nickeline (NiAs) (P6<sub>3</sub>/mmc, no. 194), (11-20) facet, 5.5 Å film
functional: DFT (LDA)
remark: doubtful: it includes the strain energy of another functional's geometry
surface formation energy: 1.46 J m⁻²

Zn<sub>2</sub>HgCdSeS<sub>3</sub> (Pm, no. 6)
functional: MACE-MPA-0+D3(BJ) (machine-learned potential)
V/N: 23.2 A^3/atom

B1 PbSe, (110) facet, 10.8 Å film
functional: DFT-r2SCAN
remark: doubtful: it includes the strain energy of another functional's geometry
surface formation energy: 0.50 J m⁻²

rock-salt HfN, (001) facet, 18.0 Å film
functional: DFT-r2SCAN
calculated band gap: 0.00 eV
experiment: bulk HfN (Fm-3m): band gap 0 eV (a metal, no gap)

InGaN2 (R3m)
functional: LDA (VWN)
calculated largest gap near E<sub>F</sub>: 0.232 eV
calculated electronic gap between occupied and empty levels: 0.232 eV
experiment: In0.5Ga0.5N (alloy, wurtzite, P63mc): band gap 1.75 eV (film, 295 K, optical absorption)

CdI2-type MgBr2 (P-3m1), under -0.5% of biaxial strain in the (0001) plane
functional: PBE+D3(BJ)
lattice parameter a: 3.795 Å
unit cell dimension c: 6.300 Å
experiment: unstrained MgBr2 (P-3m1): a = 3.81, c = 6.26 Å (powder X-ray diffraction)

GaAlP<sub>2</sub> (P-4m2, no. 115)
functional: DFT (LDA)
mixing energy relative to GaP and AlP in the F-43m structure: 2.814 meV atom⁻¹

WZrPdS<sub>6</sub> (Cm, no. 8)
functional: r2SCAN+rVV10
D(E) averaged from about 0.2 eV below to about 0.2 eV above E<sub>F</sub>: 0.180 states/eV per atom

KLiAu2S2 (Amm2), (010) surface, 11.7 Å film
functional: DFT-PBE
remark: doubtful: the cells may differ in a second way, such as a distortion that only some of them made, so their differences needn't come from the stated change
calculated band gap: 1.81 eV

ScYSiO<sub>5</sub> (C2, no. 5)
functional: DFT-PBE
calculated largest gap near E<sub>F</sub>: 4.573 eV
calculated electronic gap between occupied and empty levels: 4.573 eV

AlGa<sub>2</sub>In<sub>2</sub>As<sub>5</sub> (Cm, no. 8)
functional: MACE-MPA-0 (machine-learned potential)
G<sub>VRH</sub>: 25.71 GPa
polycrystalline Young's modulus (Hill): 67.29 GPa
maximum phonon frequency at Γ (simulation cell): 327.3 cm⁻¹
Poisson's ratio (Voigt–Reuss–Hill average): 0.309
empirically predicted hardness H<sub>V</sub>: 3.882 GPa
polycrystalline longitudinal sound velocity: 4.337 km/s

SnHfO<sub>4</sub> (Cmmm, no. 65), neutral vacancy on the Sn sublattice, under -0.75% of biaxial strain in the (001) plane ({001} on the underlying tetragonal axes), 24-atom cell, from the pure elements
functional: DFT-PBEsol
formation energy E<sub>f</sub>: 10.51 eV